DFT results

HSE06@PBE predicts that Na4HF3 (Pm-3m) has a theoretical VBM–CBM gap of 6.60 eV. LDA gives Mn2PAsS6 (Cm) a theoretical VBM–CBM gap of 0.00 eV. LDA predicts that monoclinic HfO2 (P21/c) has a theoretical VBM–CBM gap of 3.95 eV. In the lab, HfO2 (P21/c) shows a band gap of 5.8 eV (monoclinic). HSE06@PBE gives tetragonal GeO2 a theoretical VBM–CBM gap of 3.43 eV. In the lab, GeO2 (P42/mnm) shows an optical gap of 5.35 eV (rutile, direct-allowed transition). PBE predicts that the (110) face of LaSO (Cmce) (13.4 Å thick film) has a theoretical VBM–CBM gap of 1.70 eV. Measurements on bulk LaSO (Cmce) find a band gap of 2.56 eV (powder, diffuse reflectance). HSE06@PBE gives InGaAl2N4 (P3m1) a theoretical VBM–CBM gap of 2.27 eV. LDA (VWN) predicts that rhombohedral graphite (C) (R-3m) has a theoretical VBM–CBM gap of 0.00 eV. Experiment gives C (diamond II, Fd-3m) a band gap of 5.47 eV. HSE06 gives the (11-20) surface of Al2AsBi (P3m1) (6.4 Å film) a theoretical VBM–CBM gap of 0.76 eV. revPBE gives AlInS3 (R3c) a theoretical VBM–CBM gap of 1.72 eV. HSE06@PBE gives InAlSb2 (C2) a theoretical VBM–CBM gap of 0.84 eV. r2SCAN predicts that the (100) surface of WGeSi (I4mm) (8.1 Å film) has a theoretical VBM–CBM gap of 0.00 eV. PW91 predicts that Al3GaN4 (P-43m) has a theoretical VBM–CBM gap of 3.33 eV. Measurements on Al0.75Ga0.25N (alloy, wurtzite, P63mc) find a band gap of 5.25 eV (film, 300 K, deep-UV photoluminescence). PBE+D3(BJ) predicts that the (010) surface of orthorhombic CsPbBr3 (Pnma) (9.1 Å film) has a theoretical VBM–CBM gap of 3.25 eV. LDA gives PtRhCo4Ni2Al8 (I4/mmm) a theoretical VBM–CBM gap of 0.00 eV. PW91 predicts that a (001)-oriented film of TiMo (~10 Å thick ({211} of the parent cubic lattice)) has a theoretical VBM–CBM gap of 0.00 eV. HSE06@PBE gives Na2TaNbO6 (R-3) a theoretical VBM–CBM gap of 4.10 eV. HSE06@PBE gives the (001) face of low cristobalite (SiO2) (5.1 Å thick film) a theoretical VBM–CBM gap of 5.33 eV. Experimentally, bulk SiO2 (amorphous, fused silica) has a band gap of 8.9 eV. HSE06@PBE predicts that the (110) face of ZrSiO4 (F-43m) (11.7 Å thick film) has a theoretical VBM–CBM gap of 2.97 eV. When bulk ZrSiO4 (amorphous) is measured, the band gap is 6.0 eV. PBE predicts that PtNiCuZn (Pmm2) has a theoretical VBM–CBM gap of 0.00 eV. PBE+rVV10L gives LuReNiAl (F-43m) a theoretical VBM–CBM gap of 0.00 eV. BLYP gives PdSn4 (Ccce) a theoretical VBM–CBM gap of 0.00 eV. PBE gives the (11-20) face of GaInAsSb (P3m1) (4.4 Å thick film) a theoretical VBM–CBM gap of 1.55 eV. r2SCAN gives the (001) surface of SnGeO4 (P2/c) (10.1 Å film) a theoretical VBM–CBM gap of 1.16 eV. LDA gives the (100) face of FeB-type TiSi (16.1 Å thick film) a theoretical VBM–CBM gap of 0.00 eV. As measured, bulk TiSi (Pnma) has a band gap of 0 eV (metallic, no gap).